First-principles data

MgP2O6 (space group No. 136) | DFT (PBEsol) | electron effective mass 0.47 mₑ
In5Sb4As (space group No. 160), uniaxially strained by +1.5% along [0001] | DFT (PBEsol) | length of lattice vector a 4.537 Å | length of lattice vector c 56.57 Å | ρ 5.611 g/cm3 | mean nearest-neighbour (NN) spacing 2.771 Å | min. As–1NN distance 2.659 Å | longest As bond length in the first coordination shell 2.733 Å
In5P3Sb2 (space group No. 8), (001) biaxial strain, ε = +3.6% | MACE-MPA-0 (machine-learned potential) | volume per atom 30.9 Å3/atom
MgGeZn2O4 (space group Cm) | MACE-MPA-0 (machine-learned potential) | modulus of rigidity (Hill average) 23.01 GPa | aggregate Young's modulus Y (VRH) 63.43 GPa | Hill-averaged Poisson ratio 0.378 | polycrystalline longitudinal sound velocity 5.014 km/s | polycrystalline transverse sound velocity 2.219 km/s | elastic-constant Debye temperature T_D 317.5 K
barium titanium sulfide (BaTiS3) (space group No. 194) | DFT (PBEsol) | volume per atom 21.8 Å3/atom [experiment: volume = 22.92 Å³/atom (diffraction)]
yttrium scandium gallium nitride (Y6ScGaN8) (space group No. 10) | PET-MAD-S 1.6 (machine-learned potential) (remark: without LO-TO splitting) | highest-frequency Γ mode without LO–TO splitting 595 cm-1
LiBr2F (space group No. 123) | PET-MAD-S 1.6 (machine-learned potential) | volume per atom 22.0 Å3/atom
cadmium zinc sulfide (Cd3ZnS4) (space group No. 6) | DFT (r2SCAN) | ρ 4.615 g/cm3 | mean nearest-neighbour (NN) spacing 2.441 Å | length of lattice vector a 6.651 Å | b-axis length 4.056 Å | length of lattice vector c 7.080 Å | interaxial angle β in the conventional cell 90.11 °
MgSnS2, sheet, +2% uniaxial strain along a shortest lattice vector | PBE+rVV10L (remark: doubtful) | electron affinity 4.63 eV
lead magnesium sulfide (PbMgS2) (space group No. 156) | PET-OMat-S (machine-learned potential) (remark: without LO-TO splitting) | highest-frequency Γ mode without LO–TO splitting 308 cm-1
Pd2Au intermetallic (space group No. 63) | optB88-vdW | volume per atom 16.3 Å3/atom
Fe2Co3Ni3 intermetallic (space group No. 115) | SevenNet-l3i5 (machine-learned potential) | E_f -0.05 eV atom⁻¹
ZnO (space group P42/mnm), at 1.5 GPa | SevenNet-l3i5 (machine-learned potential) | softest optical mode frequency at q = 0 (negative if unstable) 44.15 cm-1
YAlN2 (space group R-3m) | rev-vdW-DF2 | electron effective mass 0.31 mₑ
GeCSi6 (space group R3), -2% biaxial strain in the (0001) plane | DFT (PBEsol) | DOS near E_F (about ±0.2 eV) 0.151 states/eV per atom
AlWMo intermetallic (space group No. 44), at a pressure of 16 GPa | DFT (PBE) | DOS near E_F (about ±0.2 eV) 0.600 states/eV per atom | mean Fermi velocity ⟨v_F⟩ 5.095 10⁵ m/s